DFT-PBEsol gives a tin dopant on a germanium site (SnGe) (3-fold site) in monoclinic Ge2LaPt (#11) (substituted fraction x = 1/16) a lattice constant a of 4.373 Å, a lattice constant b of 4.431 Å, a lattice constant c of 8.912 Å, a mean distance from the doped site to its 3 nearest neighbours of 2.627 Å and a change in volume per atom of 1.302 %.
DFT-r2SCAN predicts that cubic BiInSn (#216) has a lattice constant a of 7.408 Å.
HSE06+D3 gives trigonal F2HfO6P2 (#164) a lattice constant a of 5.403 Å, a lattice constant c of 6.042 Å, a density of 4.071 g/cm³, a mean distance to the nearest neighbour of 1.558 Å and a mean spacing of the layers of 6.042 Å.
DFT-r2SCAN predicts that K3NaZn2Sn2 (Pm) has a lattice constant a of 6.494 Å, a lattice constant b of 6.085 Å and a lattice constant c of 6.965 Å.
DFT-r2SCAN gives W substituting for Mo in Ti3Mo3Al2 (R32) (1 in 12) a lattice constant a of 7.102 Å, a lattice constant c of 8.623 Å, a mean distance from the doped site to its 14 nearest neighbours of 2.895 Å and a change in volume per atom of 0.056 %.
DFT-r2SCAN gives orthorhombic NSnZr3 (#63) a lattice constant a of 3.479 Å, a lattice constant b of 11.75 Å, a lattice constant c of 8.983 Å, a density of 7.352 g/cm³, a mean distance to the nearest neighbour of 2.426 Å and a shortest distance between two atoms of 2.286 Å.
In the lab, I4STl6 (P4/mnc) shows a = 9.176, c = 9.588 Å (293 K, diffraction). DFT-HSE06 predicts that tetragonal I4STl6 (#128) has a lattice constant a of 9.475 Å and a lattice constant c of 9.903 Å.
DFT-r2SCAN gives rhombohedral Ge2SSn2Te3 (#160) a lattice constant a of 4.233 Å and a lattice constant c of 44.37 Å.
DFT-r2SCAN gives monoclinic Cd2ORb2Se2 (#12) a lattice constant a of 13.21 Å, a lattice constant b of 4.299 Å and a lattice constant c of 7.856 Å.
DFT-r2SCAN predicts that orthorhombic Ga3In3S8 (#44) has a lattice constant a of 7.356 Å, a lattice constant b of 7.736 Å and a lattice constant c of 10.56 Å.
DFT-r2SCAN predicts that monoclinic Br5Na3Rb2 (#12) has a lattice constant a of 15.76 Å, a lattice constant b of 4.490 Å and a lattice constant c of 11.29 Å.
Experimentally, ScPtGa (Pnma) has a = 6.308, b = 4.334, c = 7.514 Å (Guinier powder XRD, on the paper's own axes). DFT-r2SCAN predicts that ScPtGa (Pnma) (remark: doubtful: the k-mesh, or the interpolation on it, may be too coarse) has a lattice constant a of 6.385 Å.